Computed values

Within SevenNet-0 (machine-learned potential), ThGeTe (I4/mmm) is found to have an elastic tensor component C44 of 30.73 GPa, a maximum zone-centre phonon frequency ω_max of the modelled cell of 156.5 1/cm, a Poisson's ratio (Voigt–Reuss–Hill average) of 0.329, a polycrystalline longitudinal sound velocity of 3.555 km/s, an aggregate shear-wave velocity VS of 1.793 km/s and an elastic-constant Debye temperature TD of 198.4 K.

Within PBE+D3(BJ), a sheet of In2SeS (two layers, parallel, Se over S) (remark: doubtful) is found to have a conduction band minimum below the vacuum level of 4.85 eV.

MnFeCo4Ni2 (P3m1) (1 + 1 superlattice) was studied in PBEsol, where its enthalpy of formation equals 0.02 eV/atom.

Heusler Co2FeGe was studied in PET-OMat-S (machine-learned potential), where its V/N equals 11.8 Å3/atom.

Within HSE06@PBE, ordered ZnSe0.5S0.5 (P3m1) (superlattice, 2/2 stacking) is found to have a calculated electronic band gap of 2.57 eV.

orthorhombic perovskite barium titanate was studied in PET-OMat-S (machine-learned potential), where its V/N equals 13.6 Å3/atom. Measurements on BaTiO3 (Amm2) find a volume of 12.87 Å³/atom (diffraction).

B4 Co1 Fe2 Mn1 (Pm) (superlattice, 1/1 stacking) was studied in TPSS, where its electronic DOS in a window of about ±0.4 eV centered on the Fermi energy equals 0.635 states/eV per atom, its spin polarization near the Fermi level equals -51.02 % and its largest local spin magnetic moment μ_spin equals 1.621 μB.

O6 Pb2 Ru1 Zr1 (R3m) was studied in PBE (remark: doubtful), where its spin polarization near the Fermi level equals -67.30 %.

Within PET-OMat-S+D3(BJ) (machine-learned potential), a two-dimensional (2D) nanosheet of Mo1 S1 Te1 is found to have an enthalpy of formation of -0.48 eV/atom.

Within LDA, a two-dimensional (2D) nanosheet of Hf1 Se1 Te1 (parallel bilayer, Te-on-Hf stacking) is found to have an electronic DOS in a window of about ±0.2 eV centered on the Fermi energy of 0.233 states/eV per atom.

ordered Mg0.5Cd0.5SiAsP (P-4) (superlattice, 2/2 stacking) was studied in r2SCAN, where its mass density equals 3.767 g cm⁻³, its mean NN distance equals 2.370 Å, its a-axis lattice constant equals 5.807 Å, its cell parameter along the c axis equals 10.58 Å, its avg. distance from As to its 4 NNs equals 2.483 Å and its avg. distance from P to its 4 NNs equals 2.419 Å.

Within PBEsol+D3(BJ), a two-dimensional (2D) nanosheet of Bi1 Sb1 Se2 Te1 is found to have a conduction band minimum below the vacuum level of 4.59 eV.

CsK3Cd2Hg2Sb4 (Pm) (1 + 1 superlattice) was studied in PBE, where its V/N equals 37.9 Å3/atom.

Within PBEsol, cubic BaPbO3 (Pm-3m) (remark: doubtful: it includes the strain energy of another functional's geometry) is found to have an enthalpy of formation of -1.76 eV/atom.

Within MACE-MPA-0 (machine-learned potential), zinc-blende Si0.5Ge0.5 is found to have a V/N of 21.7 Å3/atom.

GeSiAs2O (Cc) was studied in PBEsol, where its enthalpy of formation equals -0.54 eV/atom.

Within SevenNet-l3i5 (machine-learned potential), ordered K0.5Na0.5Ta0.5Nb0.5O3 (R3) (superlattice, 1/1 stacking) is found to have an enthalpy of formation of -2.53 eV/atom.

A sheet of ZrS2 was studied in SCAN (remark: doubtful: it includes the strain energy of another functional's geometry), where its enthalpy of formation equals -1.83 eV/atom.

Within LDA, a two-dimensional (2D) nanosheet of Bi2S3 (bismuth sulfide) (parallel bilayer, S-on-Bi stacking) is found to have a conduction band minimum below the vacuum level of 5.62 eV.

ordered Hf0.5Ti0.5Si (P21/c) (superlattice, 2/2 stacking) was studied in PBE, where its electronic DOS in a window of about ±0.4 eV centered on the Fermi energy equals 0.359 states/eV per atom.

Within PBE, Sc2ZrAs2SeS (Pmmm) (1 + 1 superlattice) is found to have an enthalpy of formation of -1.31 eV/atom.

Within PBE, ScInN2 (P3m1) (4 + 4 superlattice) is found to have a mh* (harmonic average over directions) of 1.251 m0.

Ba2 O6 Pb1 Zr1 (P4/mmm) (superlattice, 2/2 stacking) was studied in MACE-MPA-0 (machine-learned potential), where its V/N equals 16.0 Å3/atom.

ordered Ga0.75Al0.25As (Amm2) was studied in r2SCAN, where its V/N equals 22.8 Å3/atom.

Mg2Zn2SSe2Te (Fmm2) (1 + 1 superlattice) was studied in MACE-MPA-0 (machine-learned potential), where its enthalpy of formation equals -0.92 eV/atom.

CeLaTa2SeS (P4mm) (1 + 1 superlattice) was studied in PBE, where its V/N equals 25.2 Å3/atom.

Within mBJ, Ge2 Ni1 Pt1 Zr2 (P-4m2) (superlattice, 1/1 stacking) is found to have a mh* (harmonic average over directions) of 0.499 m0.

Within LDA, Ba1 O6 Ru1 Sr1 Ti1 (P4/mmm) (superlattice, 2/2 stacking) (remark: doubtful: it includes the strain energy of another functional's geometry) is found to have an enthalpy of formation of -2.99 eV/atom.

S1 Sc1 Se1 Tl1 (P21/m) (superlattice, 2/2 stacking) was studied in PBEsol, where its avg. distance from Se to its 3 NNs equals 2.706 Å and its avg. distance from S to its 3 NNs equals 2.575 Å.

Within PBE+D3(BJ), S1 Se1 W1 (P-6m2) is found to have an enthalpy of formation of -0.74 eV/atom.

A two-dimensional (2D) nanosheet of WSe2 (tungsten diselenide) was studied in HSE06@PBE (remark: doubtful: the step to a band edge, which was taken from another method's bands, may not hold here), where its calculated electronic band gap equals 2.20 eV.

A sheet of BiSbSe3 (two layers, parallel, Se over Sb) was studied in r2SCAN+D3(BJ), where its a-axis lattice constant equals 4.072 Å, its mean NN distance equals 2.854 Å, its thickness excluding van der Waals radii equals 16.86 Å and its distance between the centres of the two layers equals 9.932 Å.